Computed values

crystal & symmetry & system & measured & functional & remark & result \\
\hline
ordered Ge0.375Si0.625 & Amm2 & -0.8% strain applied along the [010] axis & - & LDA & - & lattice constant a 3.882 Å; lattice constant b 7.690 Å; lattice constant c 10.98 Å; density 3.631 g/cm³; mean distance to the nearest neighbour 2.357 Å; shortest distance from Si to its first shell of neighbours 2.343 Å \\
NbWO5 & Pmmm & - & - & PBE & doubtful & density of states within about 0.4 eV of the Fermi level 0.322 states/eV per atom \\
TiMoS3Se & P3m1 & -1% strain applied along the [11-20] axis & - & PBE+D3(BJ) & - & density of states within about 0.2 eV of the Fermi level 0.196 states/eV per atom \\
As3InS3Se3 & R3m & - & - & PET-OMAD-S+D3(BJ) (machine-learned potential) & - & formation energy -0.26 eV per atom \\
GaAl3O6 & Cm & -0.8% uniaxial strain along [001] & - & PBEsol & - & lattice constant a 12.00 Å; lattice constant b 2.960 Å; lattice constant c 5.636 Å; density 4.208 g/cm³; mean distance to the nearest neighbour 1.798 Å; shortest distance from Al to its first shell of neighbours 1.758 Å \\
Sr2TiSnO6 & I4/m & P = 2 GPa & - & PBEsol & - & theoretical smallest direct gap 2.918 eV \\
RbBSe3 & P21/c & (100) in-plane biaxial strain of -0.8% & - & PBEsol & - & hole mass (harmonic mean over directions) 0.983 m_e; energy relative to the unstrained cell 0.671 meV/atom; mean in-plane stress, positive in tension -0.342 GPa \\
3R-molybdenum(IV) selenide & - & (0001) in-plane biaxial strain of -0.75% & MoSe2 (1H monolayer, P63/mmc): electron mass = 0.8 m_e (monolayer, temperature dependence of Shubnikov-de Haas oscillation amplitude) & GFN1-xTB (tight binding) & doubtful: it relaxed to a cell whose proportions differ from the given one's by over 8% & mean electron effective mass 0.95 electron masses \\
Zn3Sb2O8 & C2/c & - & - & MACE-MPA-0 (machine-learned potential) & - & bulk modulus 35 GPa \\
BaAl2ZrO6 & R32 & P = 4 GPa & - & PBEsol & without LO-TO splitting & highest zone-center phonon frequency 770 cm⁻¹ \\
mercury(II) sulfate & F-43m & - & - & PBEsol+U & - & lowest optical phonon at the zone centre (negative if imaginary) -146.6 cm⁻¹; mean electronic relative permittivity 2.330 \\
PtPd2 & I4/mmm & -2% strain applied along the [100] axis & - & EAM (force field) & - & volume 14.6 Å³ per atom \\
ordered TiSi0.5Ge0.5 & Pmmm & - & - & PBEsol & - & volume 14.9 Å³ per atom \\
In3AuSn & Cm & - & - & PBEsol & - & density of states within about 0.2 eV of the Fermi level 0.372 states/eV per atom \\
Sr2HfZrO6 & I4/m & (110) in-plane biaxial strain of -2% & - & HSE06 & - & theoretical band gap 5.42 eV \\
V2WMoS8 & P-6m2 & (0001) in-plane biaxial strain of -3% & - & PBE+D3(BJ) & - & density of states within about 0.4 eV of the Fermi level 0.350 states/eV per atom; spin polarisation near the Fermi level -8.64 %; largest spin moment on one atom 0.479 μB; energy relative to the unstrained cell 26.54 meV/atom; mean in-plane stress, positive in tension -8.555 GPa \\
Hf2S3Se & P3m1 & +3% biaxial strain in the (0001) plane & - & PBE+D3(BJ) & - & volume 23.2 Å³ per atom \\
Sc3Ga3WO12 & R3 & - & - & PET-OMAD-S (machine-learned potential) & - & shear modulus (Hill average) 46.26 GPa; Young's modulus (Hill average) 125.3 GPa; elastic constant C11 187.1 GPa; elastic constant C12 92.24 GPa; elastic constant C13 119.6 GPa; elastic constant C33 309.7 GPa \\
NaLiClI & R3m & - & - & PBE & - & lattice constant a 4.159 Å; lattice constant c 20.43 Å; density 3.130 g/cm³; mean distance to the nearest neighbour 2.855 Å; shortest distance from Cl to its first shell of neighbours 2.827 Å; longest distance from Cl to its first shell of neighbours 2.847 Å \\
RbCdScN2 & P-4m2 & - & - & LDA & - & elastic constant C13 16.01 GPa; elastic constant C33 87.10 GPa; elastic constant C44 3.01 GPa; Poisson's ratio (Hill average) 0.344 \\
Mo6Cu7 & R-3m & - & - & LDA & - & density of states within about 0.4 eV of the Fermi level 0.797 states/eV per atom \\
NaH4N3C3O4 & P-1 & +2% strain applied along the [001] axis & unstrained NaH4N3C3O4 (P-1): optical gap = 5.06 eV (powder, UV/Vis absorption edge) & PBE+D3(BJ) & - & theoretical band gap 4.62 eV \\
SnGe3Si2N8 & Pm & - & - & LDA & doubtful: it includes the strain energy of another functional's geometry & formation energy -0.58 eV per atom \\
marcasite ruthenium diphosphide & - & +3% strain applied along the [100] axis & - & LDA & - & energy relative to the unstrained cell 13.39 meV/atom; uniaxial stress, positive in tension 10.10 GPa \\
YNi4P2 & P42/mnm & - & - & PBE & - & lattice constant a 7.079 Å; lattice constant c 3.608 Å \\
NaCoF4 & Cmmm & (001) in-plane biaxial strain of -1.5% & - & PBE & - & largest spin moment on one atom 3.195 μB \\
Al2InN3 & Cmc21 & (001) in-plane biaxial strain of +1.5% & - & MACE-MPA-0 (machine-learned potential) & - & volume 12.4 Å³ per atom \\
HfTa2NbN4 & Cmmm & P = 4.5 GPa & - & WC & - & density of states within about 0.2 eV of the Fermi level 0.380 states/eV per atom \\
ordered Sc0.6In0.4N & R-3m & (0001) in-plane biaxial strain of +0.75% & - & PBE & - & lattice constant a 3.288 Å; lattice constant c 39.19 Å; density 5.899 g/cm³; mean distance to the nearest neighbour 2.285 Å; shortest distance from Sc to its first shell of neighbours 2.264 Å; longest distance from Sc to its first shell of neighbours 2.297 Å \\
ordered In0.5Sc0.5N & Cm & keeping the InGaN2 lattice & - & PBEsol & - & mean distance to the nearest neighbour 2.034 Å; mean distance from the Sc site to its 4 nearest neighbours 2.023 Å \\
Pb3ZnTe4 & R-3m & - & - & PBE & - & density 7.685 g/cm³; mean distance to the nearest neighbour 3.152 Å; lattice constant a 4.491 Å; lattice constant c 44.44 Å; mean distance from the Te site to its 6 nearest neighbours 3.191 Å \\
InGa2Sb3 & P3m1 & - & - & PET-OMat-S+D3(BJ) (machine-learned potential) & - & bulk modulus 46 GPa \\